DFT results

Calculations on Be1 Se1 Te1 Zn1 (Pmm2) with evGW@r2SCAN yield a computed smallest direct gap of 2.882 eV.
Calculations on C₅₀H₆₀N₄S₂ (P1̄) with SCC-DFTB+LJ (tight binding) yield a computed smallest direct gap of 0.746 eV.
With DFT-HSE06, we obtain for Mn1 O4 Zr1 (P2₁/c) (under an applied pressure of 1.5 GPa) a computed smallest direct gap of 2.399 eV and a largest spin moment on one atom of 2.934 μB.
Calculations on Au2 Bi2 Na1 Rb3 (Pm) with r2SCANh yield a computed smallest direct gap of 1.394 eV.
Calculations on Cs3 F6 Rh1 (C2/m) (-1% uniaxial strain parallel to [010]) with DFT-PBEsol yield a computed smallest direct gap of 2.057 eV.
Calculations on Ga1 In6 N7 (R3) (+2.4% uniaxial strain parallel to [11̄00]) with B3PW91 yield a computed smallest direct gap of 0.929 eV.
With DFT-HSE06, we obtain for Ge1 O4 Pt1 (I4₁md) a computed smallest direct gap of 2.851 eV.
With evGW0@PBEsol, we obtain for delafossite CuGaO2 (R-3m) (+1.12% shear strain between [1-100] and [0001]) a computed smallest direct gap of 3.380 eV. Experiment gives unstrained CuGaO2 (Pna21) a band gap of 1.47 eV (powder, diffuse reflectance absorption edge).
Calculations on Br1 Cl3 Sn1 (Pmn2₁) with HSE06+D3 yield a computed smallest direct gap of 4.601 eV and a hole mass (harmonic mean over directions) of 2.567 m_e.
With HSE06@PBE, we obtain for SiO2 (P6222) a computed smallest direct gap of 7.726 eV. As measured, SiO2 (P42/mnm) has an optical gap of 8.75 eV (single crystal, 290 K, optical absorption threshold).
With DD-RSH-CAM, we obtain for spinel Mg₂GeO₄ (under an applied pressure of 2.5 GPa) a computed smallest direct gap of 7.360 eV. As measured, Mg2GeO4 (spinel, Fd-3m) has an optical gap of 5.1 eV (film, spectroscopic ellipsometry).
With DFT-PBEsol, we obtain for Cd1 K2 Si1 Te4 (Fmm2) a computed smallest direct gap of 0.750 eV.
Calculations on Cd1 Pb2 S3 (Immm) with AM05 yield a computed smallest direct gap of 1.219 eV.
Calculations on Pt1 S6 Sn1 Ti1 (P3̄1c) with DFT-HSE06 yield a computed smallest direct gap of 1.735 eV.
Calculations on Ba2 O8 P2 Sr1 (R3̄m) with evGW0@PBEsol yield a computed smallest direct gap of 8.266 eV.
Calculations on Mg1 Se1 Te3 Zn3 (R3m) with GW (G0W0@r2SCAN) yield a computed smallest direct gap of 2.690 eV.
Calculations on Mo2 S7 Te1 W2 (P3m1) with B1WC yield a computed smallest direct gap of 1.970 eV.
With GAM, we obtain for B6 Bi1 P3 Sb2 (P3m1) (remark: doubtful: the gap is so narrow that the bands may be crossed or inverted) a computed smallest direct gap of 0.525 eV.
Calculations on C₆H₅I₂N (P2₁2₁2₁) (+1% equibiaxial strain in (010)) with HSEsol+SOC yield a computed smallest direct gap of 3.744 eV.
Calculations on As2 Ca4 Cd1 Mg1 P2 (Cm) (+1% equibiaxial strain in (001)) with r2SCANh yield a computed smallest direct gap of 2.229 eV.
With DFT-HSE06, we obtain for Mg2 Pb2 S1 Se3 (P4mm) a computed smallest direct gap of 1.590 eV.
With r2SCAN0, we obtain for CS2 (Pbcn) (at 1.5 GPa) a computed smallest direct gap of 4.391 eV.
With GW (G0W0@PBEsol), we obtain for Ca2 F8 Ge1 (C2/m) (same cell size and shape as Sr₂GeF₈) a computed smallest direct gap of 9.377 eV.
Calculations on Ag2 Ba1 S1 Se3 Ti1 (Cm) with DFT-HSE06 yield a computed smallest direct gap of 1.200 eV and a median energy of the optical transitions of 4.721 eV.